At the DFT (PBE) level, LaAsO3 in Pnma shows a calculated band gap of 3.08 eV.
At the DFT (r2SCAN) level, Co2Ir3Pd3 in P-3m1 shows a calculated band gap of 0.00 eV.
At the hybrid DFT (HSE06) level, Pt2TeCl6 in P-1 shows a calculated band gap of 2.57 eV.
At the hybrid DFT (HSE06) level, Rh3PdHg4Tl2 in I4/mcm shows a calculated band gap of 0.00 eV.
At the hybrid DFT (HSE06) level, RbLi2InBr4 in Amm2 shows a calculated band gap of 4.20 eV.
According to r2SCAN+D4, chlorogermane (GeH3Cl) in Cmc2_1 has a calculated band gap of 5.19 eV.
At the DFT (r2SCAN) level, Ba2BiO4 in Cmce shows a calculated band gap of 0.00 eV.
According to hybrid DFT (HSE06), Nb3SeBr7 in P3m1 has a calculated band gap of 1.56 eV.
Measurements on Cs3Bi2Br9 (P-3m1) find an optical gap of 2.62 eV (powder, absorption edge). According to hybrid DFT (HSE06), Cs3Bi2Br9 in P-3m1 has a calculated band gap of 3.13 eV.
According to DFT (r2SCAN), CrAu4 in I4/m has a calculated band gap of 0.00 eV.
According to r2SCAN+rVV10, Ga3IrSe3 in Pmn21 has a calculated band gap of 1.02 eV.
According to hybrid DFT (HSE06), CsGe in C2/c has a calculated band gap of 1.84 eV.
At the hybrid DFT (HSE06) level, HgPdS2 in I41/a shows a calculated band gap of 1.41 eV.
According to hybrid DFT (HSE06), Cu3TeS3Cl in R3m has a calculated band gap of 1.82 eV.
At the r2SCANh level, Li2CuPO4 in I-42m shows a calculated band gap of 2.82 eV.
According to hybrid DFT (HSE06), CsSb2 in C2/m has a calculated band gap of 1.13 eV.
At the HSE06 with spin-orbit coupling level, NaBiHf2O6 in R3 shows a calculated band gap of 4.21 eV.
According to hybrid DFT (HSE06), NbSe2Cl2 in P-1 has a calculated band gap of 1.74 eV.
According to HSE06+D3, Na4BiO4Cl in C2/m has a calculated band gap of 3.17 eV.
At the r2SCAN+rVV10 level, Mg2RuCuAs2 in P4/nmm (no spin) shows a calculated band gap of 0.00 eV.
According to DFT (PBEsol), KNaCuAs in Pmma has a calculated band gap of 0.52 eV.
According to DFT (r2SCAN), BaBOF3 in P2_1 has a calculated band gap of 8.06 eV.
As measured, CuScS2 (P3m1) has a band gap of 2.05 eV (powder, diffuse reflection spectroscopy). At the hybrid DFT (HSE06) level, CuScS2 in P3m1 shows a calculated band gap of 2.00 eV.
Experiment gives Sr2ZnTeO6 (C2/m) a band gap of 4.14 eV (powder, 298 K, diffuse reflectance). According to hybrid DFT (HSE06), Sr2ZnTeO6 in R-3m has a calculated band gap of 4.24 eV.